tetragonal Cu2La2BaO6 [I4/mmm] by revTPSS -> density of electronic states g(E) within roughly 0.4 eV on either side of the Fermi level 0.176 states/eV per atom
tetragonal hafnium oxide, 8 GPa by PET-OMAD-S+D3(BJ) (machine-learned potential) -> V/N 10.3 A^3/atom; vs lab value: HfO2 (P21/c) at ambient pressure: volume 11.53 Å³/atom (diffraction)
rhombohedral ordered AlP0.5As0.5 [R-3m], (0001) plane strained biaxially by +2% by MACE-MPA-0 (machine-learned potential) -> E_strain 6.306 meV per atom, avg. in-plane stress (+ = tension) 2.894 GPa
hexagonal NbInS4 [P-6m2], [11-20] axis strained uniaxially by +2% by optB86b-vdW -> density of electronic states g(E) within roughly 0.2 eV on either side of the Fermi level 1.003 states/eV per atom
InAg3O2 [Cmce] by PBEsol -> E_form -0.19 eV/atom
hexagonal ZrWS4 [P-6m2] by LDA (VWN) (remark: doubtful) -> density of electronic states g(E) within roughly 0.2 eV on either side of the Fermi level 0.177 states/eV per atom
cubic Ru2CrLi [Fm-3m] by PBEsol -> density of electronic states g(E) within roughly 0.2 eV on either side of the Fermi level 0.802 states/eV per atom, mean magnitude of the group velocity on the Fermi surface 3.517 10⁵ m/s, G_VRH 85.60 GPa, Young's modulus (Voigt–Reuss–Hill average) 228.7 GPa, single-crystal elastic constant C11 335.7 GPa, single-crystal elastic constant C12 180.3 GPa
cubic Co5Ti3 [Im-3m] by SevenNet-l3i5 (machine-learned potential) -> K_0 165 GPa
rock-salt tantalum carbide, [111] axis strained uniaxially by +2% by MS2 -> V/N 11.1 A^3/atom; vs lab value: unstrained TaC (Fm-3m): volume 11.04 Å³/atom (diffraction)
GaSbTe3, sheet by PBEsol -> average nearest-neighbor distance ⟨d_NN⟩ 2.875 angstrom, thickness between the outermost atoms 6.951 angstrom, length of lattice vector a 4.108 angstrom, avg. NN distance at the Ga site (6 neighbors) 2.866 angstrom
orthorhombic VZr2HfN4 [Pmm2], treated as non-magnetic by PBEsol -> calculated energy band gap 0.00 eV
monoclinic Ga2NP [Cm], [001] axis strained uniaxially by +0.5% by PBEsol -> first-shell P bond distance (max.) 2.357 angstrom, mean transverse strain ε_trans -0.119 %
orthorhombic Mg4H7F [Amm2] by rSCAN (remark: doubtful: it includes the strain energy of another functional's geometry) -> E_form -0.72 eV/atom
tetragonal Ta3BC2 [I4/mmm], 16 GPa by PBE -> calculated energy band gap 0.00 eV
NbSeTe [R3m] by r2SCAN+rVV10 -> calculated energy band gap 0.00 eV
cubic perovskite calcium hafnate by PBE -> electron effective mass 0.52 m₀
rhombohedral ordered Cd0.2Zn0.8S [R3m], (0001) plane strained biaxially by +2.4% by PBEsol -> strain perpendicular to the (0001) plane -1.585 %
cubic potassium tantalate [Pm-3m], (001) plane strained biaxially by -2% by r²SCAN -> V/N 12.3 A^3/atom; vs lab value: unstrained KTaO3 (Pm-3m): volume 12.69 Å³/atom (298 K, diffraction)
AgAlSSe [Cc] by PW91 -> electron effective mass 0.17 m₀
hexagonal MoTaS4 [P-6m2] by PBE+D3(BJ) -> density of electronic states g(E) within roughly 0.2 eV on either side of the Fermi level 0.387 states/eV per atom
orthorhombic Sn2AuCu5 [Amm2] by PBE (remark: doubtful: it includes the strain energy of another functional's geometry) -> E_form 0.01 eV/atom
h-boron nitride [P63/mmc], P63/mmc before relaxation by PET-OMat-S (machine-learned potential) (remark: doubtful: it includes the strain energy of another functional's geometry) -> E_form -1.31 eV/atom; vs lab value: formation enthalpy -60.2 kcal/mol (hexagonal, 298 K, fluorine combustion calorimetry)
tetragonal V2ZrN3 [I4/mmm] by PBEsol -> V/N 9.8 A^3/atom
monoclinic scandium tantalate [P2/c], in the YTaO4 lattice by r²SCAN -> calculated min. direct gap 4.037 eV
hexagonal strontium oxide [P63/mmc], wurtzite starting geometry by GW (G₀W₀@PBE) -> calculated energy band gap 4.08 eV; vs lab value: SrO (rocksalt, Fm-3m): band gap 6.1 eV (powder, O K-edge XES and XAS)
rhombohedral InSc3Y3N7 [R3m], (0001) plane strained biaxially by +1.5% by PBE -> calculated min. direct gap 0.978 eV
rhombohedral sodium niobate [R3m], [0001] axis strained uniaxially by +0.8% by PBEsol -> mean transverse strain ε_trans -0.217 %
rhombohedral ordered Ge0.8Sn0.2Se [R-3m] by MACE-MPA-0 (machine-learned potential) -> single-crystal elastic constant C44 48.30 GPa, Hill-averaged Poisson ratio 0.288, speed of sound (longitudinal, polycrystalline) 4.152 km/s, isotropic aggregate V_S 2.264 km/s, Debye temperature from elastic constants 262.1 K
hexagonal potassium phosphide [P63/mmc], shear strain of +5.4% between the [1-100] and [0001] directions by PBE -> average nearest-neighbor distance ⟨d_NN⟩ 3.308 angstrom, shortest bond length from P to its first coordination sphere 3.296 angstrom, first-shell P bond distance (max.) 3.845 angstrom
trigonal Ga6N5P [P3m1] by LDA -> density of electronic states g(E) within roughly 0.4 eV on either side of the Fermi level 0.050 states/eV per atom
orthorhombic ScSbSe3 [Immm], 4 GPa by PBE -> V/N 23.4 A^3/atom
cubic nickel hydride [Fm-3m] by r²SCAN (remark: without LO-TO splitting) -> ω_max(Γ) 543 1/cm